PBEsol+SOC run on YSb2 [P4/nmm] finished: calculated bandgap energy = 0.0 eV
DFT (r2SCAN) run on α-Zn2V2O7 [C2/c] finished: calculated bandgap energy = 2.7 eV
hybrid DFT (HSE06) run on PbHgY [P63mc] finished: calculated bandgap energy = 0.0 eV
hybrid DFT (HSE06) run on VInCd2As4 [I-4], +1.5% biaxial strain in the (001) plane (remark: doubtful: the k-points may have missed a band edge, or a crossing of bands) finished: calculated bandgap energy = 0.5 eV
LAK run on Cu3MoS4 [P-43m] finished: calculated bandgap energy = 0.0 eV
HSE06+D3(BJ) run on C2H6N10S2 [P-1], at 6 GPa finished: calculated bandgap energy = 2.9 eV
HSE12 run on As2PTe3 [Cm] finished: calculated bandgap energy = 0.0 eV
hybrid DFT (HSE06) run on CoGd6Te2 [P-62m], -3% uniaxial strain along [0001], other dimensions held (remark: doubtful) finished: calculated bandgap energy = 0.0 eV
DFT (r2SCAN) run on Ni5Fe3 [P4/mmm], at 9 GPa finished: calculated bandgap energy = 0.0 eV
rSCAN run on PtTiS4 [I41md] finished: calculated bandgap energy = 0.0 eV
DFT (PBEsol) run on Fe2Mg2OTe3 [P-4m2], spins up-down-up-down finished: calculated bandgap energy = 0.0 eV
rev-vdW-DF2 run on Hf4SnS7Se3 [P3m1], +1.6% uniaxial strain along [11-20] finished: calculated bandgap energy = 0.4 eV
PBEsol+DMFT run on Pt5Ni3 [R-3m] finished: calculated bandgap energy = 0.0 eV
DFT (r2SCAN) run on RuGe3O8 [Immm], on the lattice of RuIr3O8 finished: calculated bandgap energy = 0.7 eV
hybrid DFT (HSE06) run on CoIr2Ta [Amm2], on the lattice of MoIr2Co finished: calculated bandgap energy = 0.0 eV
SCAN0 run on C16H12N8S2 [P-1] finished: calculated bandgap energy = 3.7 eV
mTASK run on AgCuSb2Se4 [Pmn21] finished: calculated bandgap energy = 1.1 eV
hybrid DFT (HSE06) run on Pd7W [I4/mmm] finished: calculated bandgap energy = 0.0 eV
PBEsol+DMFT run on Fe6HfGe4Si2 [P6/mmm] finished: calculated bandgap energy = 0.0 eV
HSE06+D3 run on ordered GaTe0.5S0.5 [P3m1], P3m1 order with 17% unlike pairs finished: calculated bandgap energy = 0.8 eV
DFT (r2SCAN) run on CuUKS3 [Cmcm] finished: calculated bandgap energy = 0.5 eV
PBEsol+DMFT run on VKHFI2 [Pmmm] finished: calculated bandgap energy = 0.7 eV
DD-PBE0 run on hexagonal tungstia [P6/mmm], +1.12% shear strain between [1-100] and [0001] finished: calculated bandgap energy = 1.5 eV; vs expt.: WO3 (P6/mmm): band gap = 2.81 eV (nanostructure, UV-vis diffuse reflectance)
MVS run on SbGaH6 [Fm-3m] finished: calculated bandgap energy = 0.0 eV
DFT (r2SCAN) run on Hg4SSe2Te [P2/m] finished: calculated bandgap energy = 0.0 eV
GW (G₀W₀@HSE06) run on Cu2In2Te3S [C2], +2.4% uniaxial strain along [001], other dimensions held finished: calculated bandgap energy = 0.9 eV
DFT (LDA) run on Zn8Sn [I4/mmm] finished: calculated bandgap energy = 0.0 eV
r2SCAN+D3(BJ) run on TiReS4 [R3m] finished: calculated bandgap energy = 0.0 eV
B1WC run on MgAg2GeS4 [I-42m], on the lattice of K2MgGeS4 finished: calculated bandgap energy = 1.4 eV
rev-vdW-DF2 run on Sn2InAu8 [C2/m] finished: calculated bandgap energy = 0.0 eV
AM05 run on Cu3Au5 [I4mm], at 2 GPa finished: calculated bandgap energy = 0.0 eV
HSEsol+SOC run on Pd5Lu2B4 [Fmmm] finished: calculated bandgap energy = 0.0 eV